Simulation summary

InAlO₃ [P6₃/mmc, no. 194]
functional: r2SCAN meta-GGA
volume per atom: 10.9 A^3/atom

CuGaF₆ [P2₁/c, no. 14]
functional: DFT (PBE)
total magnetic moment per atom: 0.00 μB/atom

diiron trioxide [Pnma, no. 62]
functional: r2SCAN+U
volume per atom: 11.1 A^3/atom
measured: Fe2O3 (R-3c): volume = 10.06 Å³/atom (diffraction)

EuPd₂AuSb [P4/nmm, no. 129]
functional: r2SCAN meta-GGA
ρ: 10.44 g/cm3
atomisation energy per atom: 3.95 eV/atom
density of states at the Fermi level: 0.67 per eV per atom

RbAuSe₂ [P4/mbm, no. 127]
functional: r2SCAN meta-GGA
r2SCAN electronic dielectric constant: 6.68

Pr₂Tc₃O₉ [P-3c1, no. 165]
functional: r2SCAN meta-GGA
E_form: -2.38 eV/atom

Li₄MoO₅ [I4, no. 79]
functional: HSE06 hybrid DFT
computed E_g (direct): 4.42 eV

Zr₆H₇ [R3m, no. 160]
functional: r2SCAN meta-GGA
largest atomic magnetic moment: 0.09 Bohr magnetons
saturation magnetization: 0.07 T

Fe₃Pt [I4/mmm, no. 139]
functional: r2SCAN meta-GGA
E_form: -0.18 eV/atom

TbAuSi [P6₃/mmc, no. 194]
functional: DFT (PBE)
remark: 4f moments left out
total magnetic moment per atom: 0.00 μB/atom

YCoGeH₂ [P6₃/mmc, no. 194]
functional: r2SCAN+rVV10
E_form: -0.59 eV/atom

Hf₃TeSe₂S₃ [Cm, no. 8]
functional: HSE06 hybrid DFT
computed bandgap: 1.27 eV